| compound | space group | system | theory | remark | result | measured |
|---|---|---|---|---|---|---|
| InGa7P8 | P3m1 | +3% biaxial strain in the (0001) plane | DFT (r2SCAN) | - | calculated band gap 0.95 eV | - |
| ordered Sn₀.₂₅Ge₀.₇₅ | P6₃mc, #186 | -3% uniaxial strain along [0001] | DFT (LDA) | - | near-Fermi-level density of states (DOS, window half-width ≈ 0.2 eV) 0.067 states/eV per atom; strain energy E_s 9.047 meV/atom; uniaxial stress σ (positive in tension) -3.813 GPa | - |
| rutile TiO2 | P42/mnm | +1% biaxial strain in the (001) plane | Buckingham (force field) | - | atomic volume 10.3 Å3/atom | unstrained TiO2 (P42/mnm): volume 10.38 Å³/atom (diffraction) |
| Si₃TiO₈ | Cmmm, #65 | - | DFT (r2SCAN) | doubtful | m_h* (harmonic average over directions) 1.324 m₀ | - |
| PbFe₂TiO₆ | R3, #146 | on the lattice of BaFe2TiO6 | PBE+U | doubtful | CBM effective mass 5.96 m₀ | - |
| B₆As | R3̄m, #166 | - | r2SCAN+SOC | doubtful: it includes the strain energy of another functional's geometry | enthalpy of formation -0.21 eV per atom | - |
| MgFe₂O₄ | Cmcm, #63 | - | WC | - | maximum local spin moment 3.670 Bohr magnetons | MgFe2O4 (spinel, Fd-3m): ordered moment 3.89 μB (for Fe, Fe3+ on tetrahedral A site, 14 mol% Mg on A sites, neutron diffraction) |
| Pb₃Hf₂O₇ | I4/mmm, #139 | - | DFT (PBEsol) | - | min. optical phonon freq. at Γ (imag. as negative) -102.8 cm^-1 | - |